Compound; Space group; System; Theory; Remark; Result; experiment
SeSnTe; R3m; same cell size and shape as MoSeTe; rev-vdW-DF2; without LO-TO splitting; highest phonon wavenumber at q = 0 (without LO–TO splitting) 163 cm⁻¹; -
NbCr2ZrP4 (niobium chromium zirconium phosphide); Pm; external pressure of 6 GPa; PBE; -; magnetic moment per atom 0.56 Bohr magnetons per atom; -
ordered Hf1.5Zr1.5Al3C5; P3m1; external pressure of 10 GPa; PBE; -; "lattice constant a 3.299 angstrom; cell length c 27.12 angstrom; mass density 7.090 g/cm3; average nearest-neighbor distance 2.114 angstrom; smallest first-neighbour distance of aluminum 1.905 angstrom; maximum first-shell bond length around aluminum 2.031 angstrom"; -
YTaO4 (yttrium tantalate); P-4m2; -; PBE; -; heat of formation -3.06 eV/atom; YTaO4 (M' monoclinic, P2/c): formation enthalpy -2067 kJ/mol (powder, 298 K, oxide melt solution calorimetry with literature oxide enthalpies)
Li2ZrMoO6; R3; -; SCAN; doubtful; electron band mass 1.63 m₀; -
NiCoB2 (nickel cobalt boride); P2_1/m; -; PET-OMat-S (machine-learned potential); -; min. optical phonon freq. at Γ (imag. as negative) 187.5 cm⁻¹; -
Li2O (lithium oxide); Fm-3m; +3.6% equibiaxial strain in (110), other strain components zero; rigid-ion Morse (force field); -; min. optical phonon freq. at Γ (imag. as negative) 400.3 cm⁻¹; -
PtNi3Ge4; Pm; +2.25% biaxial strain in the (100) plane; PBEsol; -; "density of states within about 0.2 eV of the Fermi energy 0.376 states/eV per atom; average in-plane stress (tensile positive) 3.805 GPa"; -
ordered AlAs0.875Sb0.125; Pm; (001)-plane biaxial strain: +2%; PBEsol; -; "lattice constant a 9.863 angstrom; lattice parameter b 4.132 angstrom; cell length c 9.507 angstrom; mass density 3.699 g/cm3; average nearest-neighbor distance 2.485 angstrom; smallest first-neighbour distance of antimony 2.612 angstrom"; -
ordered Li3P0.5As0.5; P-6m2; -; AM05; -; calculated direct gap Eg,dir 1.933 eV; -
ordered Sn1.5Ge0.5SiN4; Pm; external pressure of 6 GPa; LDA; doubtful; mh* (harmonic average over directions) 1.554 m₀; -
L12 Au3Ag; Pm-3m; -; optB88-vdW; doubtful; average Fermi velocity 10.09 10⁵ m/s; -
CNNbTa; Cm; external pressure of 4.5 GPa; PBE; -; "maximum first-shell bond length around niobium 2.259 angstrom; relative volume change -1.448 %"; -
zinc-blende ZnTe; -; -; PBE; -; K0 43 GPa; bulk modulus 51 GPa (cubic ZnS type, mean cation polyhedral modulus, equals crystal's by symmetry)
AlIn5N6 (aluminum indium nitride); P31m; -; RPBE; -; calculated band gap 0.23 eV; -
RbMg4ScAs4 (rubidium magnesium scandium arsenide); P2/m; (001)-plane biaxial strain: +2%; PBEsol; -; "lattice constant a 7.198 angstrom; lattice parameter b 4.410 angstrom; cell length c 7.545 angstrom; mass density 3.656 g/cm3; average nearest-neighbor distance 2.705 angstrom; smallest first-neighbour distance of rubidium 3.160 angstrom"; -
NaCrO2 (sodium chromite); C2/m; -; LDA; doubtful; calculated band gap 0.96 eV; -
ordered Ga0.25Al0.75; C2/m; (001)-plane biaxial strain: +1.5%; PET-OMAD-S (machine-learned potential); -; "E(ε) − E(0) 2.259 meV per atom; average in-plane stress (tensile positive) 1.422 GPa"; -
In2Ga3YN6 (indium gallium yttrium nitride); P3m1; (0001)-plane biaxial strain: +0.75%; PBEsol; -; out-of-plane strain normal to (0001) -0.513 %; -
ordered ZnSe0.25Te0.75; Pm; -; r2SCAN; -; V/N 27.1 Å^3/atom; -
BaSnZr2O6 (barium tin zirconium oxide); Pmm2; (001)-plane biaxial strain: -0.5%; r2SCAN; doubtful; mh* (harmonic average over directions) 2.140 m₀; -
cubic barium stannate; Pm-3m; +1.5% [110] uniaxial strain; PBEsol; -; V/N 14.1 Å^3/atom; unstrained BaSnO3 (Pm-3m): volume 13.87 Å³/atom (diffraction)
Ga2SeS; -; sheet, -1% biaxial strain in its plane; PBEsol; -; "average nearest-neighbor distance 2.398 angstrom; vertical distance between the top and bottom atoms 4.765 angstrom; smallest first-neighbour distance of gallium 2.359 angstrom; maximum first-shell bond length around gallium 2.443 angstrom"; -
TiReGe (titanium rhenium germanide); P-62m; -; LDA; doubtful: it includes the strain energy of another functional's geometry; heat of formation -0.50 eV/atom; -